Computed values

MgLa2Cu3Al4 (P-4m2, No. 115) by PET-OMAD-S (machine-learned potential) (remark: doubtful: it relaxed to a cell whose proportions differ from the given one's by over 8%) -> elastic constant C44 32.71 GPa, Poisson's ratio (Hill average) 0.361, longitudinal speed of sound in a polycrystal 4.414 km/s, transverse speed of sound in a polycrystal 2.061 km/s, elastic Debye temperature 258.0 K
LaTaSbO6 (P312, No. 149) by CHGNet 0.3.0 (machine-learned potential) -> lowest optical phonon at the zone centre (negative if imaginary) 67.51 cm⁻¹
Sc2FeAl4Ge2 (I4/mmm, No. 139) by r2SCAN -> elastic constant C33 202.6 GPa, elastic constant C44 55.83 GPa, Poisson's ratio (Hill average) 0.249, longitudinal speed of sound in a polycrystal 6.504 km/s, transverse speed of sound in a polycrystal 3.760 km/s, elastic Debye temperature 483.8 K
Cs2PtBi2 (Cmcm, No. 63) by PBEsol (remark: without LO-TO splitting) -> highest zone-center phonon frequency 174 cm-1
Mg7S3Te4 (R3m) by HSE06 -> calculated smallest direct gap 2.319 eV
PuOs2 (Fd-3m, No. 227) by SOGGA -> volume 17.1 Å³/atom; vs lab value: volume 17.79 Å³/atom (diffraction)
Mn6Pd5Ni (Immm, No. 71) by r2SCAN (remark: not the ground state) -> volume 14.6 Å³/atom
SnSb2Se2Te2 (Imm2) by GAM (remark: doubtful: it includes the strain energy of another functional's geometry) -> formation energy -0.01 eV/atom
BaSrHfS4 (Cmmm), +1% biaxial strain in the (001) plane, other dimensions held by vdW-DF3-opt2 (remark: doubtful) -> mean electron effective mass 0.26 m_e
La2STeH2 (P-3m1, No. 164), +1% uniaxial strain along [1-100] by PBEsol+D3(BJ) (remark: doubtful) -> hole mass (harmonic mean over directions) 0.619 m_e
Cu2GaAlO4 (P-3m1, No. 164), +0.8% biaxial strain in the (0001) plane by r2SCAN -> lattice constant a 2.931 Å, lattice constant c 11.37 Å, density 5.650 g/cm³, mean distance to the nearest neighbour 1.884 Å, shortest distance from Ga to its first shell of neighbours 1.979 Å, longest distance from Ga to its first shell of neighbours 1.979 Å
WMoTe4 (Cmm2, No. 35) by rev-vdW-DF2 -> volume 26.1 Å³/atom